First-principles data

InGa2SbAs2 (P3m1, #156), Fe-for-Ga substitution (Fe(Ga)) (next to 1 As and 3 Sb), site fraction 1/8
functional: DFT-LDA
remark: doubtful
M_tot per cell: 2.078 μB

AgCrS2 (R3m), neutral Ag vacancy, 28-atom cell
functional: DFT-LDA
M_tot per cell: 20 μB
highest spin moment of any atom: 3.049 μB

Sn2ZrPtS8, two-dimensional crystal
functional: HSE03
VBM depth below vacuum: 6.92 eV

TaPbS2 (P63/mmc, #194)
functional: r2SCAN meta-GGA
a-axis lattice constant: 3.362 Å
c: 17.87 Å
experiment: a = 3.3 Å (hexagonal)

Sr3GaN3 (P63/m), (0001) surface, 13.4 Å film
functional: HSE06@PBE
electron affinity (EA): 2.59 eV

ordered Ga0.2Al0.8As (Imm2, #44), (010) slab, 10.1 Å thin film
functional: DFT (PBEsol)
surface energy per unit area: 0.81 J/m2

ε-Ag3Sn (Pmmn, #59), (001) slab, 10.5 Å thin film
functional: DFT (PBE)
WF: 4.35 eV

wurtzite AlN (P63mc), (11-20) surface, 6.3 Å film
functional: DFT-LDA
computed lowest direct bandgap: 2.739 eV
experiment: bulk AlN (wurtzite, P63mc): band gap = 6.2 eV (300 K, direct)

Zr2N2ClBr, Bi substituting for Zr (site 1 of 2) in a sheet, 1 in 8
functional: DFT (PBE)
a-axis lattice constant: 3.679 Å
vertical height h between the lowest and highest atoms: 6.511 Å
average nearest-neighbor distance at the 4-coordinate dopant site: 2.323 Å
relative change in area per atom: 1.746 %

Ga2NAs (R3m, #160), (11-20) slab, 7.3 Å thin film
functional: r2SCAN meta-GGA
electron affinity (EA): 4.45 eV

GeSi5 (P2/m), Al substituting for Ge, 1 in 4
functional: r2SCAN meta-GGA
remark: doubtful: it includes the strain energy of another functional's geometry
energy of substitution: 0.83 eV

BiSbMnFeO6 (R3, #146)
functional: DFT (PBEsol)
highest spin moment of any atom: 3.496 μB

aluminum antimonide (AlSb), (110) slab, 17.4 Å thin film
functional: DFT-LDA
electron affinity (EA): 4.42 eV
experiment: electron affinity = 3.6 eV (single crystal, (110) face, 300 K)

CsCuCl2Br (Cmcm, #63)
functional: r2SCAN meta-GGA
remark: doubtful: it includes the strain energy of another functional's geometry
enthalpy of formation: -1.31 eV atom⁻¹

trigonal tellurium (P3121, #152), (0001) slab, 6.0 Å thin film
functional: r2SCAN meta-GGA
surface energy per unit area: 0.29 J/m2

rock-salt sodium hydride
functional: WC
computed lowest direct bandgap: 4.572 eV

In4AsN3 (Pm-3m, #221)
functional: vdW-DF-C09
remark: doubtful
density of states N(E) averaged over approximately E_F ± 0.4 eV: 0.246 states/eV per atom

ZrTaN2 (P-6m2, #187), vanadium-for-Zr substitution, site fraction 1/9
functional: DFT (PBE)
remark: doubtful: it includes the strain energy of another functional's geometry
energy of substitution: 1.32 eV

Si5PC2 (Cm), far pair
functional: AM05
remark: doubtful: it includes the strain energy of another functional's geometry
energy of the pair relative to the two isolated defects: -1.282 eV

Fe4AlGaO8 (F-43m)
functional: rSCAN
remark: doubtful: it includes the strain energy of another functional's geometry
enthalpy of formation: -1.99 eV atom⁻¹

PbCaTi2O6 (Pmm2), F substituting for O (site 2 of 4), 16.7% F
functional: r2SCAN meta-GGA
remark: doubtful
M_tot per cell: 1 μB
highest spin moment of any atom: 0.515 μB

zinc(II) selenide (ZnSe)
functional: LDA (VWN)
computed E_g: 1.11 eV
experiment: band gap = 2.67 eV (300 K, direct)

niobium phosphide (NbP) (I41md, #109), neutral P on the Nb site (P(Nb)), in the phosphorus-rich limit, using a cell of 36 atoms
functional: r2SCAN+D3(BJ)-ATM
remark: doubtful
formation enthalpy: 2.26 eV

Nb5Te4 (I4/m, #87), (001) slab, 5.5 Å thin film
functional: DFT-LDA
remark: doubtful: it includes the strain energy of another functional's geometry
surface energy per unit area: 1.34 J/m2

BiSbSe2Te (R3m)
functional: MACE-MPA-0+D3(BJ) (machine-learned potential)
bulk modulus: 37 GPa
experiment: BiSbSe2Te (alloy, R-3m): bulk modulus = 46.5 GPa (high-pressure X-ray diffraction)

Ga3As2P (I-4m2, #119), (100) slab, 8.0 Å thin film
functional: r2SCAN meta-GGA
electron affinity (EA): 3.97 eV

ordered Mg0.5Cd0.5Te (P3m1, #156), Bi-for-Te substitution (Bi(Te)) (next to 3 Cd and 1 Mg), site fraction 1/18
functional: DFT (PBE)
a-axis lattice constant: 4.634 Å
c: 7.638 Å
average nearest-neighbor distance at the 4-coordinate dopant site: 2.892 Å
change in average atomic volume: 0.401 %

ordered GaTe0.5Se0.5 (P63mc, #186), two-dimensional crystal, 3 layers thick
functional: r2SCAN+D3(BJ)
computed E_g: 1.03 eV
experiment: GaTe0.5Se0.5 (alloy, monoclinic, C2/m): band gap = 1.8 eV (nanostructure, photoluminescence)

cadmium(II) chloride (CdCl2) (R-3m, #166), two-dimensional crystal, 2 layers thick
functional: PBE+D3(BJ)
VBM depth below vacuum: 7.98 eV

ordered Sn0.25Ge1.75C (P3m1, #156), P-for-C substitution (P(C)) (site 3 of 4), 8.33% P-doped
functional: GFN1-xTB (tight binding)
density of states N(E) averaged over approximately E_F ± 0.4 eV: 0.096 states/eV per atom

PdNi4 (R-3m, #166)
functional: MEAM (force field)
bulk modulus: 187 GPa

manganese disulfide (MnS2) (Pa-3, #205), (001) slab, 5.4 Å thin film
functional: DFT (PBEsol)
WF: 4.78 eV